{"compound": "CsClF", "space_group": "I4/mmm", "method": "DFT-HSE06", "calculated minimum vertical band gap [eV]": 4.837}
{"compound": "MgGa2SnN4", "space_group": "Pmm2", "method": "r2SCAN+SOC", "calculated minimum vertical band gap [eV]": 1.086}
{"compound": "α-PbO2-type magnesium dihydride", "system": "-1.6% uniaxial deformation along [010]", "method": "PBE0", "calculated minimum vertical band gap [eV]": 5.466}
{"compound": "C10H4Br2N4S4", "space_group": "P2_1/c", "system": "at 3 GPa", "method": "DD-RSH-CAM", "calculated minimum vertical band gap [eV]": 2.566}
{"compound": "silicon monotelluride", "space_group": "Cmc2_1", "system": "starting from the P21 structure", "method": "M06", "calculated minimum vertical band gap [eV]": 1.690}
{"compound": "Pb3CdSe4", "space_group": "Amm2", "method": "DFT-HSE06", "calculated minimum vertical band gap [eV]": 1.147, "hole effective mass mh* harmonically averaged over directions [m_e]": 0.193}
{"compound": "ordered Ga0.5Al0.5P0.5As0.5", "space_group": "P3m1", "method": "LDA (VWN)", "calculated minimum vertical band gap [eV]": 0.966}
{"compound": "BaCu2TiS4", "space_group": "I222", "system": "at 3 GPa", "method": "DFT (LDA)", "calculated minimum vertical band gap [eV]": 0.473}
{"compound": "gallium(III) phosphate", "space_group": "P6_222", "method": "DFT-r2SCAN", "calculated minimum vertical band gap [eV]": 5.251, "measured": "GaPO4 (P3121): band gap = 7.1 eV"}
{"compound": "Cd2Mg4S5Se", "space_group": "P3m1", "method": "DFT-HSE06", "calculated minimum vertical band gap [eV]": 2.274}
{"compound": "orthorhombic cadmium diphosphide", "system": "at 3 GPa", "method": "Hartree-Fock", "calculated minimum vertical band gap [eV]": 8.102, "measured": "CdP2 (P43212) at ambient pressure: band gap = 2.02 eV (single crystal, 293 K)"}
{"compound": "LaCuSeSO8", "space_group": "P3m1", "method": "SCAN", "calculated minimum vertical band gap [eV]": 0.854}
{"compound": "wurtzite GaAs", "space_group": "P63mc", "system": "+1.5% biaxial strain in the (11-20) plane", "method": "DFT-PBEsol", "calculated minimum vertical band gap [eV]": 0.152, "measured": "unstrained GaAs (zincblende, F-43m): band gap = 1.4 eV"}
{"compound": "Hg4Zn3Te7", "space_group": "R3m", "system": "R3m configuration, 43% heteroatomic pairs", "method": "DFT-r2SCAN", "calculated minimum vertical band gap [eV]": 0.170}
{"compound": "CdI2-type nickel(IV) oxide", "system": "-1.6% uniaxial deformation along [1-100]", "method": "PBEsol0", "calculated minimum vertical band gap [eV]": 3.678}
{"compound": "C6H12Se2", "space_group": "P-1", "method": "HSE06+D3", "calculated minimum vertical band gap [eV]": 2.907}
{"compound": "Ga2Al2B3As7", "space_group": "R3m", "system": "(0001) biaxial strain, ε = +3%", "method": "SCAN+rVV10", "calculated minimum vertical band gap [eV]": 0.169}
{"compound": "Ga5InN6", "space_group": "P2/m", "method": "HSEsol", "calculated minimum vertical band gap [eV]": 1.804}
{"compound": "ordered PbMgS0.5Se1.5", "space_group": "P4mm", "system": "(110) biaxial strain, ε = -1.5%", "method": "DFT-HSE06", "calculated minimum vertical band gap [eV]": 1.524, "strain energy [meV per atom]": 4.714, "avg. in-plane stress (+ = tension) [GPa]": -2.091}
{"compound": "21R-carborundum", "method": "LAK", "calculated minimum vertical band gap [eV]": 3.854, "measured": "SiC (3C, F-43m): smallest direct gap = 6.0 eV (298 K)"}
{"compound": "1T-ZrS2", "space_group": "P-3m1", "method": "DFT-HSE06", "calculated minimum vertical band gap [eV]": 2.393}
{"compound": "ordered In0.2Al0.8P0.8Sb0.2", "space_group": "Imm2", "method": "DFT-HSE06", "calculated minimum vertical band gap [eV]": 1.128}
{"compound": "Mg5BeSSe5", "space_group": "R3", "method": "evGW0@r2SCAN", "calculated minimum vertical band gap [eV]": 4.785}
{"compound": "CaSiBr6", "space_group": "R-3", "method": "EV93", "calculated minimum vertical band gap [eV]": 2.532}